{"compound": "TiMoAl4", "space_group": "C2/m", "method": "EAM (force field)", "remark": "doubtful: it relaxed to a cell whose proportions differ from the given one's by over 8%", "volume [Å³ per atom]": 17.1}
{"compound": "BaSrTi2O6 (BST50)", "space_group": "Cm", "method": "MACE-MPA-0 (machine-learned potential)", "volume [Å³ per atom]": 12.9}
{"compound": "InSe4V", "space_group": "P2/m", "method": "PBE+D3(BJ)", "volume [Å³ per atom]": 22.0}
{"compound": "Ge3N8Si2Sn", "space_group": "Pm", "method": "DFT-LDA", "volume [Å³ per atom]": 12.0}
{"compound": "Lu2AgCuS4", "space_group": "Pm", "method": "PET-OMAD-S (machine-learned potential)", "volume [Å³ per atom]": 20.1}
{"compound": "Cu5SbAsO10", "space_group": "P1", "method": "DFT (PBEsol)", "remark": "doubtful", "volume [Å³ per atom]": 11.8}
{"compound": "AlGa2PSb2", "space_group": "P3m1", "method": "PET-OMAD-S (machine-learned potential)", "volume [Å³ per atom]": 25.8}
{"compound": "orthorhombic CaCl2", "space_group": "Pnnm", "measured": "volume = 28.09 Å³/atom (diffraction)", "method": "MACE-MPA-0 (machine-learned potential)", "remark": "doubtful", "volume [Å³ per atom]": 29.3}
{"compound": "AsCoP", "space_group": "P21", "method": "DFT (PBE)", "volume [Å³ per atom]": 14.5}
{"compound": "AlGa2N4Sc", "space_group": "P-42m", "method": "MACE-MPA-0 (machine-learned potential)", "volume [Å³ per atom]": 12.1}
{"compound": "Cd3Hg3S2SeTe3", "space_group": "Cm", "method": "DFT (PBEsol)", "volume [Å³ per atom]": 30.1}
{"compound": "rock-salt NbC", "space_group": "Fm-3m", "measured": "volume = 11.16 Å³/atom (diffraction)", "method": "PET-MAD-S 1.6 (machine-learned potential)", "volume [Å³ per atom]": 11.4}
{"compound": "MgZn3S3Se", "space_group": "Pm", "method": "PET-OMat-S (machine-learned potential)", "volume [Å³ per atom]": 21.7}
{"compound": "NbMo5", "space_group": "P2/m", "method": "r2SCAN meta-GGA", "volume [Å³ per atom]": 16.0}
{"compound": "Li2SO", "space_group": "P63mc", "method": "DFT (PBEsol)", "volume [Å³ per atom]": 12.1}
{"compound": "h-Al2Ti", "measured": "volume = 16.09 Å³/atom (diffraction)", "method": "PET-OMAD-S (machine-learned potential)", "volume [Å³ per atom]": 15.6}
{"compound": "ordered Ga0.8Al0.2Sb", "space_group": "Imm2", "method": "PET-MAD-S 1.6 (machine-learned potential)", "volume [Å³ per atom]": 29.0}
{"compound": "zincblende gallium phosphide", "space_group": "F-43m", "measured": "volume = 20.24 Å³/atom (diffraction)", "method": "MS2", "volume [Å³ per atom]": 20.7}
{"compound": "CsKPt4Se6", "space_group": "R3m", "method": "DFT (PBEsol)", "volume [Å³ per atom]": 26.7}
{"compound": "As3Li4PZn4", "space_group": "P-43m", "method": "DFT-LDA", "volume [Å³ per atom]": 15.8}
{"compound": "Mg4Ni3", "space_group": "C2/m", "method": "r2SCAN meta-GGA", "volume [Å³ per atom]": 15.9}
{"compound": "AsFe2I", "space_group": "P4mm", "method": "PBE+D3(BJ)", "volume [Å³ per atom]": 19.5}
{"compound": "Ca3NSi", "space_group": "Pm-3m", "method": "PET-OMat-S (machine-learned potential)", "volume [Å³ per atom]": 22.2}
{"compound": "Ba4CdHgSn2", "space_group": "R-3m", "method": "DFT (PBE)", "volume [Å³ per atom]": 38.2}